Q: What does r²SCAN+rVV10 give for CsLiInCl5 (P4/nmm)?
A: The calculated band gap is 1.56 eV.

Task: estimate the r²SCAN+U result for VOClF (Cc).
Answer: heat of formation -2.20 eV per atom

Q: What does r2SCAN give for CdThBr6 (P-31c)?
A: The heat of formation is -1.62 eV per atom.

Q: What does diffusion Monte Carlo on cohesion (with LDA's fixed nodes) give for PbSb2O6-type CaSb2O6 (P-31m)?
A: The cohesive energy E_coh from diffusion quantum Monte Carlo is 4.86 eV per atom.

Q: What does r²SCAN+U give for AgWF8 (P21)?
A: The atomic volume is 16.5 Å³ per atom.

Task: estimate the r2SCAN result for K2Pb2S3 (I213).
Answer: heat of formation -0.96 eV per atom

Q: What does r²SCAN+rVV10 give for K6MnS4 (P63mc)?
A: The degree of spin polarisation of a current flowing in the best direction is 0.0 %, the maximum altermagnetic splitting ΔE_max is 0.00 eV, the average altermagnetic spin splitting is 0.000 eV and the stabilization energy of the best altermagnetic state over the best non-altermagnetic state is -0.4 meV per magnetic atom.

Task: estimate the r²SCAN+rVV10 result for AlPO4·6H2O (P63mc).
Answer: heat of formation -1.51 eV per atom

Q: What does r²SCAN+U give for V2WCl7 (Cm)?
A: The magnetic moment is 0.00 Bohr magnetons per atom.

As measured, Bi2Se3 (R-3m) has a volume of 28.38 Å³/atom (diffraction).
Task: estimate the HSE06+D3 result for rhombohedral Bi2Se3 (R-3m).
Answer: atomic volume 29.8 Å³ per atom

Task: estimate the r²SCAN+rVV10 result for NbOBr2 (P-1).
Answer: heat of formation -1.78 eV per atom

Q: What does r²SCAN+U give for AgMnO2 (C2/m)?
A: The magnetic moment is 0.83 Bohr magnetons per atom.

Q: What does r2SCAN give for fcc Ca (Fm-3m)?
A: The heat of formation is 0.00 eV per atom.

Task: estimate the r2SCAN result for V2BeB2 (Immm).
Answer: magnetic moment 0.00 Bohr magnetons per atom

In experiments on MoO2Cl2 (phase not stated), the formation enthalpy is -717.1 kJ/mol (298 K).
Task: estimate the r²SCAN+rVV10 result for MoO2Cl2 (Cmc21).
Answer: heat of formation -1.66 eV per atom

When Cs2TiF6 (P-3m1) is measured, the density is 4.1 g/cm³.
Task: estimate the HSE06 result for Cs2TiF6 (Fm-3m).
Answer: calculated minimum direct band gap 7.43 eV, density ρ 3.66 g/cm³ and ΔE vs. competing phases -44 meV/atom

Task: estimate the r²SCAN+rVV10 result for K2Na2SiSe4 (P-4).
Answer: density ρ 3.04 g/cm³, ΔE vs. competing phases 58 meV/atom and E_coh 3.34 eV per atom

Task: estimate the r2SCAN result for Sc3VH8 (Pm-3m).
Answer: density ρ 3.29 g/cm³, ΔE vs. competing phases 12 meV/atom, E_coh 3.57 eV per atom and N(E_F) 0.06 per eV per atom

Q: What does r2SCAN give for K2LiRh (Fm-3m) (remark: the magnetic order is undecided)?
A: The largest atomic magnetic moment is 0.19 μB, the net magnetization is 0.00 T, the spin polarization ratio at the Fermi energy (absolute value) is 83 % and the energy advantage of parallel spin alignment over the best alternative arrangement is -0.1 meV per magnetic atom.

Q: What does G0W0 from r²SCAN (with r²SCAN's spin-orbit coupling added) give for cubic perovskite CsCaBr3 (Pm-3m)?
A: The smallest direct bandgap in single-shot GW (G₀W₀) with spin–orbit effects is 7.35 eV and the lowest direct bandgap relative to the fundamental bandgap (one-shot GW with spin-orbit interaction) is 0.18 eV.

Q: What does r2SCAN give for Sc2MgIn (Fm-3m)?
A: The heat of formation is -0.35 eV per atom.

Task: estimate the r2SCAN result for ThFe2Be2 (Fmmm).
Answer: atomic volume 14.7 Å³ per atom

Q: What does r2SCAN give for the (111) surface of VIr3 (Pm-3m)?
A: The specific surface energy is 2.75 J/m².

Task: estimate the r²SCAN+rVV10 result for NaCrN2 (I-42d).
Answer: calculated band gap 0.00 eV

Q: What does r2SCAN give for sulvanite Cu3NbTe4 (P-43m)?
A: The density ρ is 6.22 g/cm³ and the E_coh is 3.76 eV per atom.

Task: estimate the rev-vdW-DF2 result for Pt3BrCl5 (C2).
Answer: heat of formation -0.39 eV per atom

Task: estimate the r2SCAN result for NaCu3Te2 (R-3m).
Answer: density ρ 6.29 g/cm³, ΔE vs. competing phases 59 meV/atom and E_coh 3.17 eV per atom

Q: What does r²SCAN+D4 give for C3O3N3Cl3 (P-62m)?
A: The atomic volume is 18.6 Å³ per atom.

Task: estimate the r2SCAN result for RbCuTe (P63/mmc).
Answer: magnetic moment 0.00 Bohr magnetons per atom

Experimentally, FeF2 (amorphous) has a saturation moment per atom of 1.3 μB (film, approximate; saturated at high field, below 21 K, magnetization).
Task: estimate the r²SCAN+U+rVV10 result for FeF2 (P2/m).
Answer: magnetic moment 0.67 Bohr magnetons per atom

Q: What does r2SCAN give for KZnN (P-6m2)?
A: The atomic volume is 16.4 Å³ per atom.

Task: estimate the an optimally tuned hybrid (PBE-based, with a spin-orbit correction) result for LiSbO3 (R-3).
Answer: calculated difference between the minimum direct gap and the fundamental gap with the optimally tuned hybrid functional 0.23 eV